Simulation summary

crystal; symmetry; system; experiment; functional; remark; result
LiAuH2; R-3m; +1.5% uniaxial strain along [0001]; -; HSE06; -; computed smallest direct gap 1.088 eV
LaIr; R-3m; on the lattice of LaCo; -; HSE06; -; "density of states within about 0.2 eV of the Fermi level 0.450 states/eV per atom; mean Fermi velocity 3.569 10⁵ m/s"
thortveitite-type Mg2P2O7; -; -; -; r2SCAN; -; lowest optical phonon at the zone centre (negative if imaginary) 68.42 cm⁻¹
In4N2PAs; I-4; +3% biaxial strain in the (001) plane, other dimensions held; -; r2SCAN; -; lowest optical phonon at the zone centre (negative if imaginary) 77.15 cm⁻¹
MgSe; P42/mnm; +2.25% shear strain between [001] and [110]; -; r2SCAN; -; "lowest optical phonon at the zone centre (negative if imaginary) 14.90 cm⁻¹; mean lattice thermal conductivity at 300 K 10.00 W/(m K); lattice thermal conductivity across the c axis at 300 K 8.894 W/(m K); lattice thermal conductivity along the c axis at 300 K 12.22 W/(m K); mean lattice thermal conductivity at 300 K with a single isotope of each element 10.49 W/(m K)"
AgLaSn; I4/mmm; -; -; HSE06; doubtful: the average over energy may be far from the value at the Fermi level itself, and can even change the other way; density of states within about 0.2 eV of the Fermi level 0.838 states/eV per atom
Al2AsSbO8; Cmmm; -; -; MGGAC; -; hole mass (harmonic mean over directions) 1.350 m_e
Ba6Cu2AuBi3; Immm; -; -; LDA; -; computed band gap 0.19 eV
Cu4Fe2SiGeS8; Pm; -; -; r2SCAN+rVV10; -; formation energy -0.57 eV per atom
Rb2CdF2Cl2; I4/mmm; at 3 GPa; -; r2SCAN; -; volume 21.9 Å³ per atom
Cs2KMoBrF5; I4mm; +1.5% biaxial strain in the (001) plane; -; HSE06; -; lowest optical phonon at the zone centre (negative if imaginary) 47.08 cm⁻¹
BaZrV2O8; P-3m1; -; -; PET-OMat-S (machine-learned potential); -; volume 17.5 Å³ per atom
ZrW2O8; P-3m1; -; ZrW2O8 (P213): highest zone-centre phonon 1030 cm⁻¹ (powder, 298 K, Raman); PET-OMat-S+D3(BJ) (machine-learned potential); without LO-TO splitting; highest zone-center phonon 1006 cm⁻¹
TaSiCSn; R3m; -; -; TM; -; "density of states within about 0.2 eV of the Fermi level 0.745 states/eV per atom; mean Fermi velocity 3.481 10⁵ m/s"
half-Heusler HfPdSn; F-43m; at 0.5 GPa; -; PBEsol; -; computed smallest direct gap 1.304 eV
Sr3SSe2; P-3m1; at 2 GPa; -; PBEsol; without LO-TO splitting; highest zone-center phonon 242 cm⁻¹